First-principles data

Calculations on Mg2Cd2ZnS3Se2 [P1, triclinic] with PBE yield an electron effective mass of 0.17 m_e.

Calculations on a substitutional scandium impurity at the titanium site (Sc(Ti)) in tetragonal PbTiO3 [P4mm, tetragonal] (25% Sc) with rSCAN yield a computed widest gap near the Fermi level of 2.353 eV and a computed gap between filled and empty levels of 0.000 eV.

Calculations on In4Ga2As5P [Cm, monoclinic] with PBEsol (remark: doubtful: it relaxed to a cell whose proportions differ from the given one's by over 8%) yield a computed band gap of 0.00 eV.

With LDA, we obtain for InSc2GaO6 [R3, rhombohedral] an electron effective mass of 0.43 m_e.

Calculations on the (001) surface of NaSb [P21/c] (16.4 Å film) with PBEsol yield an ionization potential of 3.44 eV.

With HSE06@PBE, we obtain for BaSrF2I2(010) surface [P21/m, monoclinic] (9.1 Å film) an electron affinity of 1.47 eV.

With PBEsol, we obtain for B32 NaTl a volume of 25.8 Å³/atom. Experiment gives NaTl (Fd-3m) a volume of 26.19 Å³/atom (diffraction).

Calculations on zinc-blende GaAs(110) surface (4.0 Å film) with LDA yield an electron affinity of 3.95 eV. Measurements on it find an electron affinity of 4.07 eV (single crystal, (110) face, photoelectric threshold minus gap).

With PBE, we obtain for a (101)-cut slab of BaMn2P2 (about 7 Å thick, with Sb for the outermost P) a magnetic moment of 0.89 μB/atom.

With PBE+D3(BJ), we obtain for a 2D slab of BeSiCTe [R3m, rhombohedral] (2 layers) (remark: doubtful) a work function of 4.87 eV.

Calculations on Pb5SeTe4 [I4/mmm] with r²SCAN+rVV10 (remark: doubtful: it includes the strain energy of another functional's geometry) yield a formation energy of -0.51 eV/atom.

Calculations on the (100) surface of Al2GaPAs2 [Imm2] (5.9 Å film) with PBE (remark: doubtful: it includes the strain energy of another functional's geometry) yield a surface energy of 0.75 J/m2.

With PBE, we obtain for HfAl(11-20) surface [P-6m2, hexagonal] (7.7 Å film) a work function of 3.20 eV.

Calculations on Ga4AlPAs4(010) surface [Cm, monoclinic] (4.0 Å film) with HSE06@PBE yield an ionization potential of 5.77 eV.

With WC, we obtain for L10 AuCu(110) surface [P4/mmm, tetragonal] (6.1 Å film) a computed band gap of 0.00 eV.

With PBE, we obtain for ordered Zr0.5Ti0.5Si(010) surface [P21/m, monoclinic] (7.4 Å film) a density of states within about 0.2 eV of the Fermi level of 0.605 states/eV per atom.